Calculated properties

| Formula | Symmetry | Functional | Average volume per atom [Å³ per atom] | measured |
|---|---|---|---|---|
| LuBN$_{2}$ | R$\bar{3}$m, no. 166 | r²SCAN+rVV10 | 13 | - |
| BaAgBi | P4/nmm | DFT (r2SCAN) | 33 | BaAgBi (P63/mmc): volume 32.39 Å³/atom (diffraction) |
| HfTiNi$_{2}$P$_{2}$ | Pmn2$_{1}$, no. 31 | DFT (r2SCAN) | 13 | - |
| Ba$_{3}$W$_{2}$O$_{9}$ | P6$_{3}$/mmc, no. 194 | DFT (r2SCAN) | 15 | Ba3W2O9 (R-3c): volume 14.80 Å³/atom (diffraction) |